Computed values

CoRu (C2/m) was studied in DFT (PBE), where its formation enthalpy equals 0.12 eV per atom. Within SevenNet-0+D3(BJ) (machine-learned potential), WHfO5 (Pmn2_1) (-1% axial strain in the [100] direction) is found to have a volume per atom of 14.4 Å³/atom. tetragonal HfO2 (-1% axial strain in the [001] direction) was studied in DFT (PBE), where its average Poisson strain equals 0.100 %. Ge5Si3 (P3m1) (+1.5% equibiaxial strain in (0001), other strain components zero) was studied in DFT-LDA, where its strain energy Es equals 6.133 meV atom⁻¹ and its mean in-plane stress σ∥ (positive = tensile) equals 3.006 GPa. Within DFT-LDA, GeScGaS4 (R3m) is found to have a volume per atom of 18.9 Å³/atom. Within DFT (PBEsol), Pd2SiGe (P2_1) (-1% axial strain in the [010] direction) (remark: doubtful: it relaxed to a cell whose proportions differ from the given one's by over 8%) is found to have a density of electronic states g(E) within roughly 0.2 eV on either side of the Fermi level of 0.302 states/eV per atom, a strain energy Es of 0.678 meV atom⁻¹ and a uniaxial stress (tension positive) of -1.414 GPa. Si2GeO6 (C2) (+2.4% equibiaxial strain in (001), other strain components zero) was studied in r2SCAN meta-GGA (remark: doubtful), where its hole effective mass (harmonic mean over directions) equals 3.251 m0. VMo4Si10 (I4/mmm) was studied in DFT (PBEsol), where its cell parameter a equals 3.176 angstrom, its lattice parameter c equals 39.09 angstrom, its mass density equals 6.028 g/cm³, its average nearest-neighbour interatomic distance equals 2.568 angstrom, its distance from vanadium to the closest atom in its first coordination shell equals 2.555 angstrom and its longest V–neighbour distance in the first coordination sphere equals 2.565 angstrom. Within PBE+D3(BJ), MoVS3Se (P3m1) (-2.4% biaxial strain in the (0001) plane) is found to have a perpendicular strain ε⊥ along the (0001) normal of 0.973 %. Within HSE06+D3(BJ), LaAgOSe (P3m1) (on the lattice of LaAgOTe) is found to have a computed bandgap energy of 0.56 eV. Within MACE-MPA-0+D3(BJ) (machine-learned potential), VBiSr2O6 (I4/m) is found to have a lowest zone-center optical phonon frequency (negative if imaginary) of -81.91 cm^-1. AlB2-type NbB2 (+1.5% axial strain in the [1-100] direction) was studied in RPBE, where its volume per atom equals 9.5 Å³/atom. Ni (Fm-3m) was studied in r2SCAN meta-GGA, where its volume per atom equals 10.5 Å³/atom. As measured, it has a volume of 10.94 Å³/atom (293 K, diffraction). Within DFT (PBEsol), TaNbCN (P3m1) (-3.6% biaxial strain in the (10-10) plane) is found to have a density of electronic states g(E) within roughly 0.2 eV on either side of the Fermi level of 0.564 states/eV per atom, an average band velocity magnitude at EF of 4.231 10⁵ m/s, a strain energy Es of 21.12 meV atom⁻¹ and a mean in-plane stress σ∥ (positive = tensile) of -6.415 GPa. Within DFT (PBE), NiAs-type MoN ((0001) biaxial strain, ε = +0.5%) is found to have a perpendicular strain ε⊥ along the (0001) normal of -0.285 %. Sn2SSe3 (C2) was studied in WC (remark: doubtful: it includes the strain energy of another functional's geometry), where its formation enthalpy equals -0.27 eV per atom. Within HSE06@PBE, a freestanding sheet of HfS2 is found to have a computed bandgap energy of 2.26 eV. Ge3Si11 (Imm2) (+1.5% axial strain in the [100] direction) was studied in DFT (PBEsol), where its volume per atom equals 20.7 Å³/atom. A freestanding sheet of ZrS2 (uniaxial ε = +1% along the shortest lattice translation) was studied in GFN1-xTB (tight binding), where its strain energy Es equals 0.592 meV atom⁻¹ and its σ2D (uniaxial, tensile positive) equals 0.457 N/m. Within DFT (PBEsol), Ni6PdFe (P4/mmm) ((001) biaxial strain, ε = +1.5%) is found to have a volume per atom of 11.2 Å³/atom. GaInPSb (P3m1) was studied in WC (remark: doubtful), where its average band velocity magnitude at EF equals 3.653 10⁵ m/s. Within DFT (PBEsol), rhombohedral LaGaO3 (R-3c) is found to have a cell parameter a of 5.526 angstrom, a lattice parameter c of 13.27 angstrom, a mass density of 7.283 g/cm³, an average nearest-neighbour interatomic distance of 2.060 angstrom and a shortest interatomic distance involving Ga of 1.975 angstrom. As measured, it has a = 5.579, c = 13.54 Å (high-temperature, LaAlO3 type, high-temperature phase, hexagonal axes). As measured, LaGaO3 (perovskite, Pnma) has a density of 7.208 g/cm³ (from unit-cell volume). Within DFT-LDA, Mo4Se5Te3 (Pm) is found to have a hole effective mass (harmonic mean over directions) of 1.375 m0. MoWSTe3 (P3m1) (+2.4% axial strain in the [1-100] direction) was studied in rev-vdW-DF2, where its lowest zone-center optical phonon frequency (negative if imaginary) equals 22.61 cm^-1.